Computed values

r2SCAN+SOC run on Hf5Si3 (space group P63/mcm), Ru substituting for Si, 1 in 12 finished: density of states within about 0.4 eV of the Fermi level = 0.557 states/eV per atom
MACE-MPA-0 (machine-learned potential) run on Ga3PdIr2 (space group P4/mmm), (101) facet, 8.4 Å slab finished: surface energy = 1.5 J/m2
BLYP run on Cu3Pt (space group P63/mmc), (0001) facet, 4.2 Å slab finished: work function = 4.8 eV
GW (G0W0 from PBE) run on K2TeBr6 (space group P21/c) finished: calculated widest gap near the Fermi level = 3.884 eV, calculated gap between filled and empty levels = 3.884 eV [observed: optical gap = 2.17 eV (optical)]